First-principles data

PBE+D3(BJ) predicts that AlB5N6 [#187] (under an applied pressure of 2 GPa) has a (V − V0)/V0 of -5.186 %.

DFT (LDA) gives cubic gallium(III) phosphide a ⟨ε∞⟩ of 10.58, a static refractive index n(0) averaged over directions of 3.253 and a ne − no of 0.000. When it is measured, the electronic permittivity is 8.8 (cubic) and the refractive index is 3.31.

DFT (PBEsol) predicts that NaY2CuS4 (sodium yttrium copper sulfide) [#63] (remark: doubtful) has a static relative permittivity of 20.0.

HSEsol gives WSSe [#187] a theoretical smallest direct gap of 1.498 eV. When WSSe (alloy, P63/mmc) is measured, the optical gap is 1.77 eV (1 layer, micro-photoluminescence peak).

DFT (PBE) gives CoNiSn2 [Pmm2] (+2.4% uniaxial strain along [100], other dimensions held) a density of states N(E) averaged over approximately EF ± 0.2 eV of 0.627 states/eV per atom, an average electron speed at the Fermi level of 2.748 10⁵ m/s, a near-EF spin polarization of -56.06 %, a largest single-site spin moment (m_max) of 0.538 μ_B, a ΔE vs. the undeformed cell of 3.779 meV per atom and a longitudinal stress in uniaxial tension (+) or compression (−) of 2.729 GPa.

MACE-MPA-0 (machine-learned potential) gives TaSi3C4 [P3m1] a bulk modulus of 193 GPa.

DFT (PBE) predicts that ordered Zr0.25Ti0.75N [#65] ((001)-plane biaxial strain: +0.8%) has an average volume per atom of 10.4 Å³/atom.

rev-vdW-DF2 gives In2PCl [#187] (under an applied pressure of 1 GPa) an average volume per atom of 31.9 Å³/atom.